Computed values

| Formula | Symmetry | Case | Method | Volume per atom [Å^3/atom] | experiment |
|---|---|---|---|---|---|
| α-W | - | - | EAM (force field) | 15.8 | volume 15.85 Å³/atom (298 K, diffraction) |
| RbAuO2 | Cmcm | +2.4% biaxial strain in the (001) plane | revPBE | 25.8 | unstrained RbAuO2 (Cmcm): volume 20.89 Å³/atom (diffraction) |
| BiAl10InBa10 | Pmm2, No. 25 | - | PBEsol | 31.2 | - |
| In6P3As2Sb | P-4m2, No. 115 | pressurized to 8 GPa | GFN1-xTB (tight binding) | 25.4 | - |
| VTi3Si4 | Pm, No. 6 | pressurized to 20 GPa | PBEsol | 12.7 | - |
| SnZnS2 | R3m | -2.4% biaxial strain in the (0001) plane | rev-vdW-DF2 | 23.9 | - |
| HgCaSTe | P4/mmm | at 1.5 GPa | PBE | 26.6 | - |
| GaAl2 | I4/mmm | - | PBE+D3 | 16.5 | - |
| zinc-blende SiC | - | pressurized to 12 GPa | PET-OMat-S (machine-learned potential) | 10.0 | SiC (F-43m) at ambient pressure: volume 10.35 Å³/atom (diffraction) |
| ZnPbSiS4 | R3m, No. 160 | pressurized to 4.5 GPa | PBE+D3(BJ) | 19.9 | - |
| Nb2MoReS8 | Pmm2 | +1.6% uniaxial strain along [100] | GFN1-xTB (tight binding) | 16.3 | - |
| B2 TiRu | - | - | PET-OMAD-S (machine-learned potential) | 14.1 | volume 14.42 Å³/atom (diffraction) |
| α-B | R-3m, No. 166 | -0.8% biaxial strain parallel to (10-10) | PET-MAD-S 1.6 (machine-learned potential) | 7.0 | unstrained B (R-3m): volume 7.32 Å³/atom (diffraction) |
| ordered Mg0.5Zn0.5O | P3m1, No. 156 | - | MACE-MPA-0+D3(BJ) (machine-learned potential) | 12.0 | - |
| Zn2MgO3 | C2/m, No. 12 | +1.5% biaxial strain parallel to (001) | rigid-ion Morse (force field) | 9.4 | - |
| PbGe3SeSTe2 | Pm, No. 6 | - | PBE | 27.3 | - |